Calculated properties

Formula  Symmetry  System  Theory  Remark  Calculated direct gap Eg,dir [eV]  experiment
ordered Sn0.4Ge0.6Te  No. 12  -  HSE06  -  0.421  -
stannous sulfide (SnS)  -  free-standing 2D crystal, isotropic in-plane strain of +0.75%  BLYP  -  1.490  -
ordered AlP0.25As0.25Sb0.5  No. 1  -  PBE  -  0.701  -
dicopper sulfide (Cu2S)  No. 224  -  r2SCAN  -  1.690  Cu2S (γ (chalcocite), P21/c): smallest direct gap 1.7 eV (film, 300 K, transmission and reflection)
LaSbIn2O6  No. 164  at 6 GPa  WC  -  2.263  -
cubic lithium iodide  -  -  GW (G₀W₀@LDA)  -  6.166  band gap 6.1 eV (rock salt, mostly low-temperature values)
ordered Rb0.5Li0.5TaO3  No. 146  in the KLiTa2O6 lattice  PBEsol  -  2.782  -
ordered CdS0.5Se0.5  No. 156  +1.5% strain applied along the [11-20] axis  PBE0@PBE  -  2.297  -
cesium hexabromoselenate(IV) (Cs2SeBr6)  No. 225  -1.2% strain applied along the [111] axis  PBE+D3  -  1.885  -
SrBi2O6  No. 162  -1.5% strain applied along the [0001] axis  PBE  -  1.531  -
ordered Mg0.5Cd0.5Al0.5Ga1.5O4  No. 160  -  PBEsol  -  2.529  -
ZrGeO4  Cmmm  on the lattice of TiGeO4  GW (G₀W₀@PBEsol)  -  3.603  -
ordered Ga0.5Sc0.5N  No. 156  in the GaAlN2 lattice  GW (G₀W₀@PBE)  -  4.434  -
β-trisilicon tetranitride  -  -2.4% strain applied along the [1-100] axis  PBEsol  -  4.314  unstrained Si3N4 (Fd-3m): band gap 5.05 eV
ordered Mg0.5Zn0.5Se  No. 160  -  r²SCAN0  -  3.967  -
rock-salt KCl  Fm-3m  -  PBE0  -  7.131  optical gap 7.8 eV (lowest absorption peak)
InB3N2P2  Cm  on the lattice of GaB3N2P2  r²SCAN+rVV10  doubtful: the gap is so narrow that the bands may be crossed or inverted  0.083  -
baddeleyite-type TiO2  P21/c  at 16 GPa  HSE06  -  4.006  TiO2 (anatase, I41/amd) at ambient pressure: smallest direct gap 3.5 eV
Ta2O5  Cmmm  -1.5% uniaxial strain along [001]  HSE06@PBE  -  4.664  unstrained Ta2O5 (Amm2): band gap 4.0 eV (powder, diffuse reflectance)
BAlN2  No. 156  -  GW (G₀W₀@PBE)  -  6.332  -
diantimony trisulfide (Sb2S3)  No. 166  (0001) plane strained biaxially by +2.4%, remaining dimensions unchanged  HSE06  -  0.661  unstrained Sb2S3 (Pnma): smallest direct gap 1.72 eV (single crystal, optical absorption)
ordered AlTa0.5Nb0.5O4  No. 8  -  PBEsol  -  3.107  -
calcite-type aluminium orthoborate  -  biaxially strained by -1.5% in the (0001) plane  HSE06@PBE  -  8.149  -
ordered Zr0.5Hf0.5SiO4  No. 44  -  HSE06@PBE  -  5.108  -
InGa2ScN4  P3m1  -  GW (G₀W₀@PBE)  -  1.974  -
cinnabar-type mercury(II) selenide  -  biaxially strained by +1% in the (0001) plane  PBE+D3(BJ)  -  0.702  unstrained HgSe (F-43m): band gap 0.0 eV (zero-gap material)
ordered WSe1.5Te0.5  -  free-standing 2D crystal, uniaxially strained in-plane by -3%, normal to a shortest lattice vector  HSE06@PBE  -  1.983  -
trigonal dilithium hexafluorozirconate  -  biaxially strained by -0.5% in the (0001) plane  PBE0@PBE  -  10.45  -
Mg5ZnO6  No. 157  -  HSE06@PBE  -  4.560  -
ordered Ba0.5Sr0.5Hf0.5Zr0.5O3  No. 10  at 4 GPa  RPBE  -  3.560  -
GaAl2P2As  No. 8  biaxially strained by +3% in the (001) plane  PBE  -  1.099  -
ZnInGaTe4  No. 5  (001) plane strained biaxially by +3%, remaining dimensions unchanged  r2SCAN  -  1.134  -